DFT results

MgIn2GeO6 in P-6m2
functional: LDA
lattice parameter a: 3.405 Å
lattice parameter c: 11.46 Å
mass per unit volume: 6.096 g/cm³
nearest-neighbor distance averaged over all atoms: 1.941 Å
smallest first-neighbour distance of oxygen: 1.767 Å
longest O–X distance (X = first-shell neighbor): 2.067 Å

LiZn4PBi2 in P4/mmm, pressure: 1.5 GPa
functional: PBEsol
lattice parameter a: 4.202 Å
lattice parameter c: 11.50 Å
mass per unit volume: 5.868 g/cm³
nearest-neighbor distance averaged over all atoms: 2.570 Å
smallest first-neighbour distance of zinc: 2.523 Å
longest Zn–X distance (X = first-shell neighbor): 2.971 Å

rhombohedral CsGeCl3 in R3m, -1.5% biaxial strain in the (0001) plane
functional: PBE
lattice parameter a: 7.624 Å
lattice parameter c: 9.894 Å
mass per unit volume: 3.120 g/cm³
nearest-neighbor distance averaged over all atoms: 2.692 Å
smallest first-neighbour distance of cesium: 3.823 Å
longest Cs–X distance (X = first-shell neighbor): 4.092 Å
experiment: unstrained CsGeCl3 (hexagonal): density = 3.15 g/cm³ (298 K)

copper(I) chromite in C2/m
functional: PBEsol
lattice parameter a: 4.930 Å
b-axis length: 2.958 Å
lattice parameter c: 5.962 Å
mass per unit volume: 5.836 g/cm³
nearest-neighbor distance averaged over all atoms: 1.872 Å
lattice parameter β (conventional cell): 105.1 °

PbCdTe2 in P3m1, pressure: 1 GPa
functional: LDA
lattice parameter a: 4.449 Å
lattice parameter c: 8.539 Å
mass per unit volume: 6.522 g/cm³
nearest-neighbor distance averaged over all atoms: 2.811 Å
smallest first-neighbour distance of tellurium: 2.727 Å
longest Te–X distance (X = first-shell neighbor): 2.997 Å

MgPbSSe in R3m
functional: PBE
lattice parameter a: 4.035 Å
lattice parameter c: 20.29 Å
mass per unit volume: 5.963 g/cm³
nearest-neighbor distance averaged over all atoms: 2.796 Å

ordered ZrTa0.5Nb0.5N2 in P2/m, pressure: 8 GPa
functional: PBE
lattice parameter a: 5.463 Å
b-axis length: 3.154 Å
lattice parameter c: 5.438 Å
mass per unit volume: 9.633 g/cm³
nearest-neighbor distance averaged over all atoms: 2.209 Å
avg. NN distance at the Zr site (6 neighbors): 2.248 Å

YInAlN3 in P3m1, -2% biaxial strain in the (0001) plane
functional: PBEsol
lattice parameter a: 3.167 Å
lattice parameter c: 7.859 Å
mass per unit volume: 6.635 g/cm³
nearest-neighbor distance averaged over all atoms: 2.210 Å
smallest first-neighbour distance of aluminum: 2.125 Å
longest Al–X distance (X = first-shell neighbor): 2.149 Å

In2TeP in Imma, pressure: 6 GPa
functional: r2SCAN+D3(BJ)
lattice parameter a: 6.809 Å
b-axis length: 6.971 Å
lattice parameter c: 7.898 Å
mass per unit volume: 6.878 g/cm³
nearest-neighbor distance averaged over all atoms: 2.720 Å
smallest first-neighbour distance of phosphorus: 2.660 Å

WMo5N6 in C2/m, uniaxial [001] strain of +2%
functional: PBEsol
lattice parameter a: 14.63 Å
b-axis length: 2.816 Å
lattice parameter c: 5.778 Å
mass per unit volume: 10.43 g/cm³
nearest-neighbor distance averaged over all atoms: 2.167 Å
smallest first-neighbour distance of tungsten: 2.162 Å

SrZn2Sb2 in P-3m1, pressure: 6 GPa
functional: PBEsol
lattice parameter a: 4.341 Å
lattice parameter c: 7.297 Å
mass per unit volume: 6.439 g/cm³
nearest-neighbor distance averaged over all atoms: 2.723 Å
smallest first-neighbour distance of zinc: 2.612 Å
longest Zn–X distance (X = first-shell neighbor): 2.693 Å
experiment: SrZn2Sb2 (P-3m1) at ambient pressure: a = 4.503, c = 7.721 Å (polycrystal)

TaWN2 in Pmm2, (001) in-plane biaxial strain of -0.75%
functional: r2SCAN
lattice parameter a: 2.859 Å
b-axis length: 8.634 Å
lattice parameter c: 5.034 Å
mass per unit volume: 15.74 g/cm³
nearest-neighbor distance averaged over all atoms: 2.192 Å
smallest first-neighbour distance of tungsten: 2.182 Å

Cd6S3SeTe2 in P3m1, (0001) in-plane biaxial strain of +4.5%
functional: PBE
lattice parameter a: 4.584 Å
lattice parameter c: 20.73 Å
mass per unit volume: 4.862 g/cm³
nearest-neighbor distance averaged over all atoms: 2.661 Å
smallest first-neighbour distance of cadmium: 2.567 Å
longest Cd–X distance (X = first-shell neighbor): 2.881 Å

argutite (germanium oxide)
functional: PBEsol
lattice parameter a: 4.428 Å
lattice parameter c: 2.884 Å
mass per unit volume: 6.144 g/cm³
nearest-neighbor distance averaged over all atoms: 1.884 Å
experiment: a = 4.397, c = 2.863 Å (diffraction), density = 6.239 g/cm³ (α, tetragonal, 293 K)

ScTaSb2Cl2 in P2/m, pressure: 8 GPa
functional: PBE+D3(BJ)
lattice parameter a: 6.165 Å
b-axis length: 3.047 Å
lattice parameter c: 6.432 Å
mass per unit volume: 7.443 g/cm³
nearest-neighbor distance averaged over all atoms: 2.588 Å
smallest first-neighbour distance of chlorine: 2.480 Å

NbTi3Si3Ge in Pm, uniaxial [100] strain of +1%
functional: PBEsol
lattice parameter a: 4.451 Å
b-axis length: 3.575 Å
lattice parameter c: 7.511 Å
mass per unit volume: 5.468 g/cm³
nearest-neighbor distance averaged over all atoms: 2.571 Å
smallest first-neighbour distance of titanium: 2.514 Å

Ta5N6 in P6_3/mcm
functional: PBEsol
lattice parameter a: 5.171 Å
lattice parameter c: 10.35 Å
mass per unit volume: 13.70 g/cm³
nearest-neighbor distance averaged over all atoms: 2.138 Å
smallest first-neighbour distance of nitrogen: 2.126 Å
longest N–X distance (X = first-shell neighbor): 2.189 Å
experiment: a = 5.176, c = 10.353 Å (diffraction)

ordered AlAs0.25Sb0.75 in Cm
functional: PBEsol
lattice parameter a: 14.17 Å
b-axis length: 4.280 Å
lattice parameter c: 7.402 Å
mass per unit volume: 4.119 g/cm³
nearest-neighbor distance averaged over all atoms: 2.569 Å
lattice parameter β (conventional cell): 100.1 °

TaWO4 in Cmmm, (001) in-plane biaxial strain of +2%
functional: PBE
lattice parameter a: 7.195 Å
b-axis length: 7.240 Å
lattice parameter c: 2.753 Å
mass per unit volume: 9.930 g/cm³
nearest-neighbor distance averaged over all atoms: 2.045 Å
smallest first-neighbour distance of tantalum: 2.070 Å

Cr6Ir7In8Al8 in Fmm2
functional: PBE
lattice parameter a: 12.72 Å
b-axis length: 12.72 Å
lattice parameter c: 12.60 Å

CoNiCu in C2, -4.5% biaxial strain in the (010) plane
functional: PBEsol
lattice parameter a: 4.087 Å
b-axis length: 7.788 Å
lattice parameter c: 4.081 Å
mass per unit volume: 9.808 g/cm³
nearest-neighbor distance averaged over all atoms: 2.366 Å
smallest first-neighbour distance of cobalt: 2.363 Å

BiSbS3 in R3m, uniaxial [1-100] strain of -1.5%
functional: PBE+D3(BJ)
lattice parameter a: 3.904 Å
lattice parameter c: 27.39 Å
mass per unit volume: 5.825 g/cm³
nearest-neighbor distance averaged over all atoms: 2.722 Å
smallest first-neighbour distance of sulfur: 2.654 Å
longest S–X distance (X = first-shell neighbor): 2.949 Å

ordered Sn0.5Ge0.25Si0.25 in P-4m2, (001) in-plane biaxial strain of +1%
functional: PBEsol
lattice parameter a: 4.327 Å
lattice parameter c: 5.985 Å
mass per unit volume: 5.010 g/cm³
nearest-neighbor distance averaged over all atoms: 2.623 Å
smallest first-neighbour distance of tin: 2.616 Å
longest Sn–X distance (X = first-shell neighbor): 2.646 Å

EuSr2WO6 in P2_1/c
functional: PBE+U
lattice parameter a: 5.898 Å
b-axis length: 6.128 Å
lattice parameter c: 10.31 Å
lattice parameter β (conventional cell): 124.8 °